Calculated properties

We ran rev-vdW-DF2 on CsPbFBr2 [P4/mmm] (uniaxial [110] strain of -2.25%) and found that its mean electron mass is 0.26 m_e.

When Pb3SnTi2O9 [Pmm2] (+1.2% biaxial strain in the (010) plane) is calculated with PET-OMat-S (machine-learned potential), the volume is 15 Å³/atom.

When LiGeTaO5 [C2/c] is calculated with PBEsol, the lattice constant a is 7.609 Å, the lattice constant b is 8.121 Å, the lattice constant c is 7.505 Å, the density is 5.608 g/cm³, the mean distance to the nearest neighbour is 1.829 Å and the β of the conventional cell is 119.6 °. When it is measured, a = 7.589, b = 8.13, c = 7.509 Å (diffraction structure determination, on the paper's own axes).

We ran rev-vdW-DF2 on Ge5S3Se7 [Cm] and found that its energy of formation is -0.2 eV/atom.

When LiBiPb2O6 [R3] is calculated with PBEsol, the volume is 14 Å³/atom.

We ran r2SCAN on Pt2CuAl6 [P-3m1] and found that its lattice constant a is 4.110 Å, its lattice constant c is 10.27 Å, its density is 6.807 g/cm³, its mean distance to the nearest neighbour is 2.521 Å, its shortest distance from Al to its first shell of neighbours is 2.501 Å and its longest distance from Al to its first shell of neighbours is 2.993 Å.

We ran PBE on Cd3PAs [Pmm2] and found that its density of states within about 0.2 eV of the Fermi level is 0.105 states/eV per atom.

When CaF2-type platinum dialuminide is calculated with EAM (force field), the volume is 17 Å³/atom. Experiment gives it a volume of 17.20 Å³/atom (diffraction).

We ran GFN1-xTB (tight binding) on wurtzite gallium(III) arsenide [P6_3mc] ((10-10) plane strained biaxially by +1%) (remark: without LO-TO splitting) and found that its top optical phonon is 214 cm-1. Measurements on GaAs (P63mc) find a highest zone-centre phonon of 267 cm⁻¹ (nanostructure, Raman scattering at room temperature).

We ran rev-vdW-DF2 on an isolated sheet of ordered WSe0.5Te1.5 and found that its theoretical band gap is 1.1 eV.

We ran PBEsol on MnP-type platinum monogermanide ((001) plane strained biaxially by -0.5%) and found that its lattice constant a is 5.711 Å, its lattice constant b is 3.683 Å, its lattice constant c is 6.124 Å, its density is 13.80 g/cm³, its mean distance to the nearest neighbour is 2.484 Å and its shortest distance from Ge to its first shell of neighbours is 2.484 Å. In experiments on PtGe (Pnma), a = 5.719, b = 3.697, c = 6.084 Å (diffraction, on the paper's own axes).

We ran SevenNet-0 (machine-learned potential) on a sheet of Hf3S4Se2 (+1% uniaxial strain in its plane, at right angles to a shortest lattice vector, other dimensions held) and found that its energy relative to the unstrained cell is 0.737 meV/atom and its uniaxial stress, positive in tension is 0.599 N/m.